Simulation summary

formula; space group; case; theory; remark; calculated smallest valence-to-conduction band gap at the same k-point [eV]; lab value
SnSiO4; I4_1/a; -; PW91; -; 1.389; -
Y2HfGeO7; Cm; -; PBE; -; 4.507; -
InGaN2; Cm; +1% uniaxial strain parallel to [010]; PBE; -; 0.361; In0.5Ga0.5N (alloy, wurtzite, P63mc): band gap 1.75 eV (film, 295 K, optical absorption)
GaIn2Sb3; Cc; -; LAK; -; 0.441; -
Pb2Cd3S4Se; Imm2; +1.5% biaxial strain parallel to (001), zero out-of-plane strain; r2SCAN; -; 1.471; -
SnHf2SiO8; Pm; -; PBEsol; -; 2.743; -
rock-salt SnTe; Fm-3m; -; PBE; doubtful: the gap is so narrow that the bands may be crossed or inverted; 0.055; band gap 0.3 eV (NaCl type)
InGa5N6; Cm; under biaxial strain of -1% in the (001) plane; HSE06@PBE; -; 2.265; -
SiC; P6_3/mmc; -; GFN1-xTB (tight binding); -; 1.625; SiC (cubic, F-43m): smallest direct gap 6.0 eV (300 K)
Cd6ZnSeTe6; Cm; -; HSE06@PBE; -; 1.331; -
wurtzite ZnS; -; initial structure: wurtzite; HSEsol; -; 3.296; band gap 3.91 eV (2H, 2 K, gap at Gamma)
GaPO4; I-4; -; GW (G0W0 from PBE); -; 7.940; GaPO4 (P3121): band gap 7.1 eV
MgZn4S5; R3m; +3% biaxial strain parallel to (0001), zero out-of-plane strain; PBE; -; 2.057; -
BaSrHfZrO6; Pmmm; -; PBE0; -; 5.814; -
MgCdZnO3; P3m1; -; WC; -; 0.946; -
SnO; Cmc2_1; -; PBE+D3(BJ); -; 1.523; SnO (P4/nmm): smallest direct gap 2.5 eV
SnSe; Cmcm; -; LDA (VWN); doubtful; 0.495; SnSe (orthorhombic, Pnma): smallest direct gap 1.2 eV (300 K)
PbHg4S5; Imm2; under biaxial strain of -1% in the (100) plane; HSE06@PBE; -; 1.444; -
GaBAsP; R3m; +1.5% strain along [1-100], no Poisson relaxation; r2SCAN; -; 1.315; -
CdHgZn2Te4; Cm; -; HSE06@PBE; -; 1.049; -
InGa2Al2As5; Cm; -; HSE06@PBE; -; 1.193; -
GeBi4Te7; P-3m1; +3% biaxial strain in the (0001) plane, other dimensions held; HSE06@PBE; -; 0.644; unstrained GeBi4Te7 (P-3m1): band gap 0.21 eV (powder, temperature dependence of resistivity in the intrinsic region)
InSe; -; sheet, +0.5% biaxial strain in its plane; vdW-DF-cx; -; 1.667; -
Zn3S2Te; P3m1; -; LDA; -; 0.227; -